Calculated properties

## CaH2 (Fm-3m)
PET-OMAD-S (machine-learned potential) results
atomic volume: 13 A^3/atom
measured: CaH2 (Pnma): volume = 11.98 Å³/atom (diffraction)

## Zr2CSi (P63/mmc)
revTPSS results
electronic DOS in a window of about ±0.2 eV centered on the Fermi energy: 0.360 states/eV per atom

## Al (Im-3m)
rSCAN results
remark: doubtful
average Fermi velocity: 16.45 10⁵ m/s

## In2Te (Cmcm), -2% biaxial strain in the (100) plane
DFT-r2SCAN results
first-shell Te bond distance (max.): 3.129 Å
ε⊥ (normal to the (100) plane): 1.635 %

## TaW4 (P-1)
DFT-HSE06 results
atomic volume: 16 A^3/atom

## KAg3ZrSe4 (P-43m)
DFT (LDA) results
electron effective mass: 0.24 mₑ

## wurtz-stannite Cu2ZnSiS4, +2.25% uniaxial strain along [001], other dimensions held
RS-DDH results
calculated bandgap energy: 2.6 eV
measured: unstrained Cu2ZnSiS4 (orthorhombic, wurtzite-derived, Pmn21): band gap = 2.94 eV

## LiO (P4_2/mnm), at 12 GPa
DFT-r2SCAN results
unit cell dimension a: 4.185 Å
lattice parameter c: 3.561 Å
calculated density: 2.443 g/cm3
mean nearest-neighbour (NN) spacing: 1.677 Å
shortest O–X distance (X in the first shell): 1.509 Å
first-shell O bond distance (max.): 1.509 Å
measured: LiO (hexagonal, P63/mmc) at ambient pressure: density = 2.31 g/cm³ (298 K)

## Ti2GaN (R3m)
DFT-PBEsol results
incompressibility: 170 GPa
measured: Ti2GaN (hexagonal, P63/mmc): bulk modulus = 189 GPa (fit to compression data up to about 50 GPa)

## ordered W0.5Mo0.5Ru3 (P-6m2)
HSEsol results
electronic DOS in a window of about ±0.2 eV centered on the Fermi energy: 0.794 states/eV per atom

## Al2NP (P3m1), +1.6% biaxial strain in the (11-20) plane, other dimensions held
DFT-r2SCAN results
remark: without LO-TO splitting
maximum zone-center phonon frequency (no LO-TO splitting): 636 cm⁻¹

## ZnCN2 (R-3m), -2.4% biaxial strain in the (11-20) plane, other dimensions held
vdW-DF-cx results
calculated Eg (direct): 3.627 eV